DFT results

formula  space group  theory  formation energy [eV atom⁻¹]  experiment
CaZrO3  Pnma  r2SCAN meta-GGA  -3.5  formation enthalpy = -1776 kJ/mol (powder, 298.15 K, hydrofluoric acid solution calorimetry)